Lattice constant a, by material and method

### inverse Heusler Fe2CoGe
| source | value | notes |
|---|---|---|
| DFT (r2SCAN) | 5.689 Å | calculated |
| DFT (PBEsol) | 5.632 Å | calculated |
| measured | 5.76 Å | polycrystal, 295 K, X-ray diffraction |

### NaErSe2 (R-3m)
| source | value | notes |
|---|---|---|
| DFT (PBEsol) | 4.092 Å | calculated |
| measured | 4.091 Å | α-NaFeO2 type, hexagonal axes |
| measured | 4.088 Å | 300 K, powder X-ray diffraction |

### alpha-IrSn4
| source | value | notes |
|---|---|---|
| DFT (r2SCAN) | 6.852 Å | calculated |
| measured | 6.791 Å | single crystal, single-crystal X-ray diffraction |
| measured | 6.802 Å | single crystal, 300 K, X-ray diffraction |

### SrRu2P2 (I4/mmm)
| source | value | notes |
|---|---|---|
| DFT (PBEsol) | 4.019 Å | calculated |
| DFT (r2SCAN) | 4.03 Å | calculated |
| measured | 4.033 Å | diffraction |

### smithsonite (ZnCO3) (R-3c)
| source | value | notes |
|---|---|---|
| r²SCAN0 | 4.622 Å | calculated |
| BEEF-vdW | 4.728 Å | calculated |
| DFT (PBE) | 4.72 Å | calculated |
| hybrid DFT (HSE06) | 4.657 Å | calculated |
| DFT (PBEsol) | 4.665 Å | calculated |
| PBE0 | 4.656 Å | calculated |
| DFT-LDA | 4.606 Å | calculated |
| DFT (r2SCAN) | 4.652 Å | calculated |
| measured | 4.653 Å | calcite type (smithsonite), 299 K, X-ray diffraction |

### KClF4 (I4/mcm)
| source | value | notes |
|---|---|---|
| DFT (r2SCAN) | 6.061 Å | calculated |
| measured | 6.18 Å | KBrF4 type |
| measured | 6.037 Å | single crystal, 100 K, single-crystal X-ray diffraction |

### Ca3GeN3 (R-3)
| source | value | notes |
|---|---|---|
| hybrid DFT (HSE06) | 9.181 Å | calculated |
| DFT (r2SCAN) | 9.176 Å | calculated |
| measured | 9.208 Å | powder X-ray diffraction |

### skutterudite BaRu4Sb12
| source | value | notes |
|---|---|---|
| DFT (PBEsol) | 9.305 Å | calculated |
| DFT (r2SCAN) | 9.379 Å | calculated |
| measured | 9.315 Å | filled skutterudite |
| measured | 9.315 Å | powder, X-ray diffraction |